Calculated properties

## tetragonal zinc fluoride
DFT (PBE) results
min. optical phonon freq. at Γ (imag. as negative): 64.47 1/cm

## tetragonal BaSc$_{2}$HfO$_{6}$ in P4/mmm
MACE-MPA-0 (machine-learned potential) results
min. optical phonon freq. at Γ (imag. as negative): -251.9 1/cm

## 15R-silicon carbide in R3m, biaxially strained by +1% in the (0001) plane, cell otherwise fixed
r2SCAN meta-GGA results
min. optical phonon freq. at Γ (imag. as negative): 170.3 1/cm
average high-frequency dielectric constant: 6.662
isotropically averaged refractive index n(λ → ∞): 2.581
Δn (n$_{e}$ − n$_{o}$): 0.028
measured: SiC (15-layer polytype, R3m): size of the birefringence = 0.0474 (doped, at 584 nm, interference fringes in a prism); unstrained SiC (15R, R3m): electronic permittivity = 6.52 (in the basal plane, 300 K), refractive index = 2.65 (in the basal plane)

## hexagonal nickel selenide
DFT (PBE) results
min. optical phonon freq. at Γ (imag. as negative): 90.25 1/cm

## tetragonal Sn$_{5}$SeTe$_{4}$ in I4/mmm
rev-vdW-DF2 results
min. optical phonon freq. at Γ (imag. as negative): -62.53 1/cm

## orthorhombic Li$_{2}$BiNbO$_{6}$ in Amm2
MACE-MPA-0 (machine-learned potential) results
min. optical phonon freq. at Γ (imag. as negative): 61.50 1/cm

## hexagonal MgO (magnesium oxide) in P6$_{3}$/mmc
DFT (PBEsol) results
min. optical phonon freq. at Γ (imag. as negative): -35.33 1/cm
average high-frequency dielectric constant: 2.668
measured: MgO (rocksalt, Fm-3m): electronic permittivity = 2.94

## CrCl$_{3}$ (chromium(III) chloride), free-standing 2D crystal, using the CrBr$_{3}$ cell parameters
DFT (PBE) results
min. optical phonon freq. at Γ (imag. as negative): 91.37 1/cm